DFT results

When HfZrSiGeO8 (I-4m2) is calculated with DFT-PBEsol, the hole eff. mass (directional harmonic avg.) is 2.774 m_e.
When Hf2GeSi3 (C2) is calculated with DFT-PBEsol, the D(E) averaged from about 0.4 eV below to about 0.4 eV above EF is 0.309 states/eV per atom.
When phosphorus incorporated on the selenium sublattice (3-fold site) in Nb4VSe8 (P63/mmc) (1 of 16 replaced) is calculated with DFT-r2SCAN, the substitution energy is 1.3 eV.
When cubic aluminium arsenide is calculated with DFT-PBEsol, the mean atomic volume is 23 Å3/atom. As measured, it has a volume of 22.67 Å³/atom (diffraction).
When oxygen incorporated on the nitrogen sublattice in rock-salt zirconium(III) nitride (Fm-3m) (1 of 16 replaced) is calculated with DFT-PBEsol, the length of lattice vector a is 4.553 Å, the ⟨dNN⟩ (dopant site, 6-fold coordination) is 2.360 Å and the relative change in volume per atom is 0.122 %.
When the lithium cobalt(II) phosphate (100) surface (I-4) (7.1 Å thick film) is calculated with WC, the electron affinity (EA) is 5.3 eV.
We ran SevenNet-0 (machine-learned potential) on Rb2HfI2Cl4 (I4/mmm) (remark: doubtful: the cell and its end members may not have kept one structure) and found that its alloy formation enthalpy from the Fm-3m parent compounds Rb2HfCl6 and Rb2HfI6 is 1.731 meV atom⁻¹.
When gallium incorporated on the titanium sublattice in a sheet of ZrTiP2Cl2 (1 of 6 replaced) is calculated with DFT-PBEsol (remark: doubtful), the E_vac − E_VBM is 6.0 eV.